## santite (KB5O6(OH)4·2H2O)
HSE06 hybrid DFT results
calculated min. direct gap: 7.57 eV
calculated band gap with SOC: 7.57 eV

## CaCoPoO5 [C2/c]
HSE06 hybrid DFT results
calculated min. direct gap: 0.92 eV
calculated band gap with SOC: 0.88 eV

## WSeS [P-3m1]
GW (G₀W₀@r²SCAN) results
calculated min. direct gap: 2.06 eV
QP weight at the VBM: 0.76
quasiparticle renormalization factor Z at the CBM: 0.78
calculated band gap with SOC: 1.33 eV
calculated spin-orbit-corrected direct band-gap energy: 1.85 eV
expt.: WSeS (P3m1): optical gap 1.84 eV (film, 1 layer, photoluminescence band centre); WSeS (alloy, P63/mmc): optical gap 1.77 eV (1 layer, micro-photoluminescence peak)

## AgIn5Te4Se4 [P-42m]
HSE06 hybrid DFT results
calculated min. direct gap: 0.88 eV
calculated band gap with SOC: 0.72 eV
calculated spin-orbit-corrected direct band-gap energy: 0.72 eV